Simulation summary

Sr₂In₃Ge₂ [C2/m]
functional: DFT-r2SCAN
calculated band gap: 0.0 eV

BaNb₂O₆ (barium metaniobate) [P3̄1m]
functional: DFT-HSE06
calculated band gap: 4.9 eV
observed: BaNb2O6 (C2221): band gap = 3.77 eV (powder, diffuse reflectance)

Na₂Al₂SiS₆ [Cc]
functional: DFT-r2SCAN
calculated band gap: 3.7 eV

Na2LiFeN2 [Ibam]
functional: DFT-HSE06
calculated band gap: 0.0 eV

KAgSeCl₆ [P312]
functional: DFT-HSE06
calculated band gap: 3.2 eV

Cs₂Na₂ZrTe₄ [C222]
functional: DFT-HSE06
calculated band gap: 2.5 eV

Co₆CuGa₅ [Immm]
functional: DFT-r2SCAN
calculated band gap: 0.0 eV

LaSiF [Cmcm]
functional: DFT-HSE06
calculated band gap: 0.0 eV

SrPdBi [P6̄m2]
functional: r2SCAN+rVV10
calculated band gap: 0.0 eV

Ba₃Rh₂WO₉ [P6₃/mmc]
functional: DFT-HSE06
calculated band gap: 3.2 eV

SiS (silicon monosulfide) [Cmc2₁]
functional: DFT-HSE06
calculated band gap: 0.8 eV

ThPaSi₂O₈ [I4̄m2]
functional: DFT-HSE06
calculated band gap: 3.0 eV

Ni₂InSeS₂ [Cc]
functional: DFT-HSE06
calculated band gap: 1.4 eV

Ge₃(PO₄)F₃ [P1]
functional: DFT-HSE06
calculated band gap: 5.3 eV

SrCaZnSbAs [Cmc2₁]
functional: r2SCAN+rVV10
calculated band gap: 0.7 eV

MgZr₄Pd₅ [P4/mmm]
functional: DFT-r2SCAN
calculated band gap: 0.0 eV

Co2P3O10 [C2/c]
functional: r2SCAN+U
calculated band gap: 0.1 eV

CuAlCr4Se8 [F-43m]
functional: DFT-HSE06
calculated band gap: 1.1 eV

Cs2ZnSe2 [Ibam]
functional: DFT-HSE06
calculated band gap: 3.2 eV

Ag₂InSe₂S [Cc]
functional: r2SCAN+rVV10
calculated band gap: 0.0 eV

FeSc2NpO8 [Cmmm]
functional: DFT-HSE06
calculated band gap: 2.5 eV

RbCdAsCl₆ [P312]
functional: r2SCAN+rVV10
calculated band gap: 3.8 eV

ThRhH₆ [R3̄m]
functional: DFT-r2SCAN
calculated band gap: 0.0 eV

GaTe [C2/m]
functional: DFT-HSE06
calculated band gap: 1.0 eV
observed: GaTe (monoclinic, C2/m): band gap = 1.7 eV